Simulation summary

Calculations on Hf₄CB (space group I4₁md) with PBEsol yield a V/N of 16.8 Å³/atom.
Calculations on AsNi₂GaO₆ (space group R3) with HSE06 yield a calculated lowest direct bandgap of 3.141 eV, a hole effective mass (harmonic mean over directions) of 3.031 m₀ and a max. atomic spin moment ms of 1.725 μ_B.
Calculations on CoI₃ (space group C2/m) (-0.8% uniaxial strain along [010]) with r2SCAN+rVV10 yield a V/N of 30.9 Å³/atom.
With rVV10, we obtain for C₂H₆N₁₀O₂ (space group P1̄) (at 3 GPa) a V/N of 8.0 Å³/atom. Measurements on C2H6N10O2 (P-1) at ambient pressure find a volume of 8.77 Å³/atom (298 K, diffraction).
Calculations on Ba₂Mn₂O₅ (space group P4/mmm) with HSE06 (remark: not the ground state) yield an electronic DOS in a window of about ±0.2 eV centered on the Fermi energy of 0.083 states/eV per atom, a spin polarization near the Fermi level of 100 % and a max. atomic spin moment ms of 3.465 μ_B.
Calculations on Zn₂V₃MnO₈ (space group R3̄m) with PBEsol yield a V/N of 10.4 Å³/atom.
Calculations on MoRh₆Ga (space group P4/mmm) with SevenNet-0 (machine-learned potential) yield a K0 of 242 GPa.
With r2SCAN, we obtain for V₃B₂ (space group P4/mbm) (+0.8% biaxial strain in the (001) plane) a 589 nm refractive index of 3.614 and a 193 nm refractive index of 1.796.
Calculations on Sc8ZrN6 (space group R-3) (at 3 GPa) with LDA yield an electronic DOS in a window of about ±0.4 eV centered on the Fermi energy of 0.373 states/eV per atom.
Calculations on Co₄Ni₃Ga (space group I4/mmm) with MS-PBEl yield a net spin moment of 1.06 μB/atom.
With vdW-DF-cx, we obtain for HgI (mercury(I) iodide) (space group I4/mmm) (-3% biaxial strain in the (001) plane, other dimensions held) (remark: doubtful: it relaxed to a cell whose proportions differ from the given one's by over 8%) a calculated lowest direct bandgap of 1.467 eV.
Calculations on Ge₃S₅Te (space group P3m1) with r2SCAN+rVV10 yield a V/N of 20.9 Å³/atom.
Calculations on 6H hexagonal perovskite Ba₃SrTa₂O₉ (+0.8% biaxial strain in the (0001) plane) with r2SCAN yield a V/N of 16.7 Å³/atom. As measured, unstrained Ba3SrTa2O9 (P63/m) has a volume of 16.35 Å³/atom (diffraction).
Calculations on Ba₂SrAl₂SnO₉ (space group P3̄m1) (+0.75% biaxial strain in the (0001) plane) with PET-OMat-S (machine-learned potential) yield a ΔE vs. the undeformed cell of 1.270 meV per atom and an average in-plane stress (σxx + σyy)/2 (tensile > 0) of 2.099 GPa.
Calculations on V₈N (space group P4₂/mnm) with r2SCAN yield an elastic stiffness c33 of 345.3 GPa, an elastic stiffness c44 of 53.37 GPa, a Voigt-Reuss-Hill Poisson ratio ν_VRH of 0.357, a vL (polycrystal) of 6.980 km/s, a transverse acoustic velocity vT in polycrystalline form of 3.293 km/s and an elastic Debye temperature θD of 476.9 K.
With MS-PBEl, we obtain for Sr₂FeNbO₆ (strontium iron niobate) (space group C2/m) (remark: not the ground state) an electronic DOS in a window of about ±0.2 eV centered on the Fermi energy of 0.458 states/eV per atom, a spin polarization near the Fermi level of -100 % and a max. atomic spin moment ms of 0.881 μ_B.
With HSE06, we obtain for MgCd₄S₃Se₂ (space group R3m) an E_form of -0.92 eV atom⁻¹.
With r2SCAN+D3(BJ), we obtain for Ca₂Cu₆P₅ (space group I4/mmm) (-1.6% biaxial strain in the (001) plane) a calculated bandgap of 0.00 eV. Experimentally, unstrained Ca2Cu6P5 (I4/mmm) has a band gap of 0 eV (a metal, no gap).
With SevenNet-l3i5+D3(BJ) (machine-learned potential), we obtain for Ba₃Ga₂O₆ (space group I4/mmm) (at 20 GPa) a V/N of 13.6 Å³/atom.
Calculations on PbZr₅C₃Ge₃ (space group P3m1) with PET-MAD-S 1.6 (machine-learned potential) yield a frequency of the lowest Γ-point optical mode (negative values denote imaginary frequencies) of -28.40 cm^-1.
With PET-OMat-S (machine-learned potential), we obtain for Ag₃Cl₅ (space group C2/m) (remark: doubtful: it relaxed to a cell whose proportions differ from the given one's by over 8%) a Hill shear modulus of 6.35 GPa, a Hill-averaged Young's modulus of 16.34 GPa, a Voigt-Reuss-Hill Poisson ratio ν_VRH of 0.287, a vL (polycrystal) of 2.348 km/s, a transverse acoustic velocity vT in polycrystalline form of 1.284 km/s and an elastic Debye temperature θD of 142.1 K.
With PET-OMat-S (machine-learned potential), we obtain for Sc₂MnCo₃ (space group P3̄m1) a frequency of the lowest Γ-point optical mode (negative values denote imaginary frequencies) of 152.9 cm^-1.
Calculations on Rb₂MgIBr₃ (space group Immm) (at 3 GPa) with M05-2X yield a calculated bandgap of 7.31 eV.
With MACE-MPA-0 (machine-learned potential), we obtain for BeO (space group Fm-3m) a Hill shear modulus of 133.1 GPa, a Hill-averaged Young's modulus of 330.8 GPa, an elastic stiffness c11 of 263.5 GPa, an elastic stiffness c12 of 189.5 GPa, an elastic stiffness c44 of 289.6 GPa and a Voigt-Reuss-Hill Poisson ratio ν_VRH of 0.243. When BeO (P63mc) is measured, the Young's modulus is 310 GPa (ceramic) and the Poisson's ratio is 0.201 (isotropic average of measured elastic constants). When BeO (wurtzite, P63mc) is measured, the shear modulus is 165.33 GPa (298 K, Hill average of single-crystal elastic constants, ultrasonic pulse).